First-principles data

PBE predicts that FeCoRuGe (space group F-43m) has a mass density of 9.41 g/cm^3, an energy above the lowest-energy combination of other phases of 45 meV per atom, a cohesion energy of 5.23 eV atom⁻¹ and a DOS at the Fermi level of 0.50 per eV per atom.

r²SCAN predicts that LuCoGeSi (space group Cmcm) has a heat of formation of -0.7 eV atom⁻¹.

r²SCAN predicts that TlLaO3 (thallium lanthanum oxide) (space group R-3, rhombohedral) has a heat of formation of -2.2 eV atom⁻¹.

r²SCAN, on the structure from r²SCAN gives Cd(CN)2 (space group C2/m) an ε∞ (r2SCAN) of 2.58.

r²SCAN gives SrLu2ThO6 (strontium lutetium thorium oxide) (space group P-3m1, trigonal) a calculated band-gap energy of 4.6 eV.

r²SCAN+D4 predicts that orpiment (As2S3) (space group P21/c, monoclinic) has an energy of exfoliation of 16.2 meV/Å².

PBE gives LiCoGe (lithium cobalt germanide) (space group P4/nmm, tetragonal) a net spin moment of 0.0 Bohr magnetons per atom.

PBE gives Hf2ReRu3Si2 (hafnium rhenium ruthenium silicide) (space group Pn-3m, cubic) a compression modulus of 228 GPa.

r²SCAN+U gives CsMnF5 (cesium manganese fluoride) (space group Immm, orthorhombic) a maximum local magnetic moment of 2.44 μ_B, a saturation magnetic polarisation Js of 0.00 T and an energy advantage of parallel spin alignment over the best alternative arrangement of -6 meV per magnetic atom.

r²SCANh gives LaCoO3 (lanthanum cobalt oxide) (space group P-1, triclinic) a mean atomic volume of 11 A^3/atom. In the lab, LaCoO3 (Pm-3m) shows a volume of 11.15 Å³/atom (diffraction).

PBE gives LaScS3 (lanthanum scandium sulfide) (space group Pnma, orthorhombic) a net spin moment of 0.0 Bohr magnetons per atom.

r²SCAN gives Lu3Mg3Ga2B (lutetium magnesium gallium boride) (space group P-62m, hexagonal) (spin-paired calculation) a heat of formation of -0.3 eV atom⁻¹.

r²SCANh predicts that Hf7Sn3O20 (hafnium tin oxide) (space group Pc, monoclinic) has a calculated smallest direct gap of 4.62 eV, a mass density of 9.21 g/cm^3 and an energy above the lowest-energy combination of other phases of 37 meV per atom.

r²SCAN predicts that Heusler ScCu2Ga (space group Fm-3m) has a mean atomic volume of 14 A^3/atom. In the lab, it shows a volume of 14.59 Å³/atom (diffraction).

r²SCAN+rVV10 predicts that BaCd2Sb2 (space group I4/mmm) has a heat of formation of -0.6 eV atom⁻¹.

r²SCAN predicts that Th(PO4)F (space group P21/c) has a mean atomic volume of 13 A^3/atom.